Computed values

When LaPd4Al in Cmmm is calculated with r²SCAN, the elastic Debye temperature is 284.5 K.
We ran HSE06 on Al1 B1 Mn1 in C2/m, no. 12 and found that its elastic Debye temperature is 819.4 K.
When MoFeIrGe in F-43m is calculated with PBEsol (remark: not the ground state), the elastic Debye temperature is 347.9 K.
When B4 Nb1 in Immm, no. 71 is calculated with PBEsol, the elastic Debye temperature is 1003 K.
When In1 Sc2 Se1 in R-3m, no. 166 is calculated with PBEsol, the elastic Debye temperature is 316.4 K.
When chalcopyrite AgAlSe2 in I-42d is calculated with r²SCAN, the elastic Debye temperature is 218.3 K.
We ran HSE06 on Br10 Cs1 P2 Rb3 in Pmm2, no. 25 (on the lattice of CsRb3P2Cl10) and found that its elastic Debye temperature is 158.8 K.
When Mo3Hf2Ta3C8 in P2/m is calculated with r²SCAN, the elastic Debye temperature is 628.2 K.
When Al4 Mg1 Sr1 in P6/mmm, no. 191 is calculated with r²SCAN, the elastic Debye temperature is 374.6 K.
When La6 P1 Sb3 Se2 in C2/m, no. 12 is calculated with r²SCAN, the elastic Debye temperature is 255.9 K.
When Bi1 Ga1 Hf2 Pt2 in P-4m2, no. 115 is calculated with r²SCAN, the elastic Debye temperature is 257.2 K.
When Ca2 Sc3 Se6 in C2/m, no. 12 is calculated with PBEsol, the elastic Debye temperature is 332.1 K.
When La3 Mg1 N1 in Pmmm, no. 47 is calculated with HSE06, the elastic Debye temperature is 235.6 K.
We ran r²SCAN on La3Ru2Pb3 in C2/m and found that its elastic Debye temperature is 188.3 K.
When Al2 Mg1 O6 Pb1 in R3, no. 146 is calculated with PBEsol, the elastic Debye temperature is 612.5 K.
We ran PBEsol on Pt10GaPb in Pmmm and found that its elastic Debye temperature is 222.2 K.
We ran MACE-MPA-0 (machine-learned potential) on Cd5 Fe1 Y1 in P4/mmm, no. 123 (remark: not the ground state) and found that its elastic Debye temperature is 218.7 K.
We ran HSE06 on Cd1 Cl1 Sb1 Se2 in C2/m, no. 12 and found that its elastic Debye temperature is 180.9 K.
We ran PBEsol on O2 Pr2 Zr1 in I4/mmm, no. 139 and found that its elastic Debye temperature is 234.7 K.
We ran HSE06 on N1 Si1 in Pnnm, no. 58 and found that its elastic Debye temperature is 836.5 K.
When Pd2InPb3 in Fmm2 is calculated with HSE06, the elastic Debye temperature is 166.2 K.
We ran N12 on Cu1 In2 V1 in P4/mmm, no. 123 and found that its elastic Debye temperature is 309.7 K.
When C1 La3 P1 in Cmcm, no. 63 is calculated with r²SCAN, the elastic Debye temperature is 259.9 K.
We ran HSE06 on Mo5 Ti1 in Cmmm, no. 65 and found that its elastic Debye temperature is 475.7 K.
We ran PBEsol on K1 La2 O4 Rb1 in P-6m2, no. 187 and found that its elastic Debye temperature is 317.9 K.
We ran HSE06 on SrRu2Ga5 in Immm and found that its elastic Debye temperature is 274.8 K.
We ran r²SCAN on Mg3 S2 Te1 in P6_3mc, no. 186 and found that its elastic Debye temperature is 282.4 K.
When Sr2SnO2S2 in C2/m is calculated with r²SCAN, the elastic Debye temperature is 323.9 K.
When Nb1 V1 in Pmm2, no. 25 is calculated with PBEsol, the elastic Debye temperature is 240.3 K. Experiment gives Nb1 V1 (alloy, Im-3m) a Debye temperature of 298 K (calorimetric, low-temperature specific heat).
When TaPd3 in Pmmn is calculated with HSE06, the elastic Debye temperature is 320.5 K.
When Al1 W1 Zr2 in P4/mmm, no. 123 is calculated with r²SCAN, the elastic Debye temperature is 331.0 K.
When HfNi3 in Pmmn is calculated with PBEsol, the elastic Debye temperature is 366.6 K.